Calculations on monoclinic Ca$_{3}$CeTi$_{4}$O$_{12}$ (space group No. 6) with r2SCAN+U yield a mean atomic volume of 11.4 Å^3/atom.
Calculations on monoclinic Ba$_{2}$YZrO$_{6}$ (space group No. 12) with r2SCAN yield a mean atomic volume of 15.9 Å^3/atom.
Calculations on orthorhombic Ti$_{5}$NbIr$_{6}$ (space group No. 71) with r2SCAN yield a mean atomic volume of 15.0 Å^3/atom.
With r2SCAN+rVV10, we obtain for monoclinic SnGe$_{3}$S$_{4}$ (space group No. 6) a mean atomic volume of 21.9 Å^3/atom.
Calculations on tetragonal Ta$_{5}$W$_{4}$Mo (space group No. 123) with r2SCAN yield a mean atomic volume of 16.8 Å^3/atom.
With r2SCAN, we obtain for orthorhombic V$_{2}$RuGa (space group No. 71) a mean atomic volume of 13.5 Å^3/atom.
With r2SCAN+U, we obtain for orthorhombic LuPu$_{2}$O$_{6}$ (space group No. 71) a mean atomic volume of 12.5 Å^3/atom.
Calculations on monoclinic Ba$_{12}$Ag$_{2}$Au$_{5}$ (space group No. 12) with r2SCAN yield a mean atomic volume of 45.6 Å^3/atom.
With r2SCAN, we obtain for La12Pd5In (space group Immm) a mean atomic volume of 31.0 Å^3/atom.
With r2SCAN, we obtain for tetragonal ScMnPt$_{6}$ (space group No. 123) a mean atomic volume of 15.4 Å^3/atom.
Calculations on Cu3MoTe4 (space group P-43m) with r2SCAN+rVV10 yield a mean atomic volume of 25.3 Å^3/atom.
With r2SCAN, we obtain for monoclinic Au$_{5}$Zn$_{7}$ (space group No. 12) a mean atomic volume of 16.5 Å^3/atom.
With r2SCAN+rVV10, we obtain for triclinic C$_{12}$H$_{8}$O$_{4}$N$_{2}$ (space group No. 2) a mean atomic volume of 9.1 Å^3/atom. Experiment gives it a volume of 9.78 Å³/atom (298 K, diffraction).
Calculations on tetragonal Ba$_{2}$Zn$_{4}$AlSi$_{3}$ (space group No. 115) with r2SCAN yield a mean atomic volume of 20.8 Å^3/atom.
Calculations on Fe2Nb2O7 (space group C2/m) with r2SCAN+U yield a mean atomic volume of 13.8 Å^3/atom.
Calculations on CaBi2O5 (space group C2/c) with r2SCAN yield a mean atomic volume of 17.2 Å^3/atom.
Calculations on monoclinic AgSeS (space group No. 10) with r2SCAN yield a mean atomic volume of 23.1 Å^3/atom.
Calculations on tetragonal Rb$_{2}$CuNiCl$_{6}$ (space group No. 139) with r2SCAN+U yield a mean atomic volume of 23.9 Å^3/atom.
Calculations on tetragonal ScCo$_{2}$IrB (space group No. 123) with r2SCAN yield a mean atomic volume of 12.5 Å^3/atom.
With r2SCAN+U, we obtain for Ba2CuUO6 (space group I4/m) a mean atomic volume of 14.9 Å^3/atom.
With r2SCAN, we obtain for tetragonal Ni$_{2}$AuGa$_{2}$ (space group No. 127) a mean atomic volume of 13.3 Å^3/atom.
With r2SCAN, we obtain for hexagonal Hf$_{4}$InGeN$_{2}$ (space group No. 187) a mean atomic volume of 15.9 Å^3/atom.
Calculations on tetragonal La$_{2}$IrGa$_{12}$ (space group No. 125) with r2SCAN yield a mean atomic volume of 19.6 Å^3/atom.
Calculations on orthorhombic Rb$_{2}$CoRh$_{2}$S$_{4}$ (space group No. 69) with r2SCAN yield a mean atomic volume of 23.5 Å^3/atom.